Crystal; Symmetry; experiment; Method; Result
LiGeF5; C2/c, monoclinic; -; HSE06; "calculated direct band gap 8.10 eV; calculated band gap including spin-orbit coupling 8.10 eV"
MnSn2SbSe5; Cmc2_1, orthorhombic; -; HSE06; "calculated direct band gap 0.32 eV; calculated band gap including spin-orbit coupling 0.25 eV"
Ba6PoO8; Fm-3m; -; HSE06; "calculated direct band gap 3.54 eV; calculated band gap including spin-orbit coupling 3.18 eV; calculated smallest direct gap including spin–orbit coupling (SOC) 3.49 eV"
Tl3In3CrBr8; C2/m; -; HSE06; "calculated direct band gap 2.13 eV; calculated band gap including spin-orbit coupling 2.10 eV"
Li2PbCeBr8; P-1, triclinic; -; HSE06; "calculated direct band gap 1.85 eV; calculated band gap including spin-orbit coupling 1.64 eV; calculated smallest direct gap including spin–orbit coupling (SOC) 1.68 eV"
C5H4MgN2O5; P2_1, monoclinic; -; r²SCAN+rVV10; calculated direct band gap 3.80 eV
C19H12ClF3O3; P-1, triclinic; -; HSE06; "calculated direct band gap 2.92 eV; calculated band gap including spin-orbit coupling 2.86 eV"
CeYbS3; Cmcm, orthorhombic; CeYbS3 (Pnma): optical gap 1.3 eV (roughly, at an unstated temperature, by diffuse reflectance); HSE06; calculated direct band gap 1.37 eV
Ca2Y3Si3O13; P63/m; -; HSE06; calculated direct band gap 1.48 eV
Fe2ZrF8; C2/m, monoclinic; -; HSE06; calculated direct band gap 3.76 eV
CsAlGeO4; Imm2, orthorhombic; -; HSE06; "calculated direct band gap 5.67 eV; calculated band gap including spin-orbit coupling 5.65 eV"
Ca(AsF6)F; P-1, triclinic; -; HSE06; "calculated direct band gap 7.39 eV; calculated band gap including spin-orbit coupling 7.39 eV"